| Formula | Space group | System | Functional | Calculated band gap [eV] | measured |
|---|---|---|---|---|---|
| monoclinic ordered GeS0.25Se0.75 | Pm, #6 | - | HSE06@PBE | 1.6 | GeS0.25Se0.75 (alloy, Pnma): band gap = 1.27 eV (nanostructure, diffuse reflectance) |
| cubic lutetium monoselenide | Fm-3m, #225 | in the LuS lattice | PBE+D3(BJ) | 0.0 | - |
| white tin (elemental tin) | - | - | MS2 | 0.0 | band gap = 0 eV (a metal, no gap) |
| triclinic ordered Hf0.25Zr0.75O2 | P1, #1 | - | PBE | 3.7 | - |
| trigonal ordered W0.5Mo0.5Se1.5Te0.5 | P3m1, #156 | -3% strain applied along the [1-100] axis | PBE+D3(BJ) | 0.7 | - |
| rhombohedral zinc germanium dinitride | R-3m, #166 | +1.5% equibiaxial strain in (10-10) | HSE06@PBE | 1.5 | unstrained ZnGeN2 (orthorhombic, Pna21): band gap = 3.3 eV |
| monoclinic ordered Zr0.5Ti0.5O2 | P2/c, #13 | - | r2SCAN | 3.2 | Zr0.5Ti0.5O2 (alloy, Pbcn): band gap = 3.65 eV (diffuse reflectance at room temperature) |
| tetragonal CdAgCu2 | P4/mmm, #123 | - | PBEsol | 0.0 | - |